DFT results

compound & space group & system & method & result & experimental value \\
\hline
B$_2$CaO$_6$Sn & R$\bar{3}$ & -1.5% isotropic strain within the (10$\bar{1}$0) plane & GGA-PBE & V/N 11.2 Å^3/atom & unstrained B2CaO6Sn (R-3): volume = 10.96 Å³/atom (diffraction) \\
AlGa$_2$In$_3$N$_6$ & Cm & 12 GPa & GLLB-SC & calculated lowest direct bandgap 1.758 eV & - \\
Al$_2$BiLuO$_6$ & R3 & (0001) biaxial strain, ε$_∥$ = +2.4%, ε$_⊥$ = 0 & GGA-PBE & mean nearest-neighbor separation 2.019 Å; shortest bond length from Al to its first coordination sphere 1.917 Å; first-shell Al bond distance (max.) 2.033 Å & - \\
SbCl$_3$ (antimony(III) chloride) & R$\bar{3}$ & 1 GPa & r²SCAN+D3(BJ) & cell parameter a 7.042 Å; unit-cell parameter c 16.60 Å; ρ 3.188 g/cm^3; mean nearest-neighbor separation 2.433 Å; mean Sb-site bond distance (CN = 3) 2.433 Å & SbCl3 (Pnma) at ambient pressure: density = 3.14 g/cm³ (288 to 298 K) \\